AlTaO4 [No. 13]; r2SCAN; min. optical phonon freq. at Γ (imag. as negative) 122.4 cm^-1; lattice thermal conductivity at room temperature, averaged over x, y and z 11.67 W/m·K; mean κ_lat of the monoisotopic crystal at room temperature 11.68 W/m·K; vs expt.: AlTaO4 (C2/m): thermal conductivity = 3.9 W/(m K) (polycrystal, 94.5% dense, 298 K, laser flash with DSC heat capacity)
Ca2CdTeO6 [R3]; PBEsol; min. optical phonon freq. at Γ (imag. as negative) 120.6 cm^-1; average ε_∞ 4.230; directionally averaged long-wavelength refractive index 2.057; birefringence n_∥ − n_⊥ relative to the optic axis -0.020
CrFe2I6 [No. 12]; r²SCAN+rVV10; min. optical phonon freq. at Γ (imag. as negative) 29.48 cm^-1
NiB4 [R-3m], -2% biaxial strain in the (0001) plane; MACE-MPA-0 (machine-learned potential); min. optical phonon freq. at Γ (imag. as negative) 212.7 cm^-1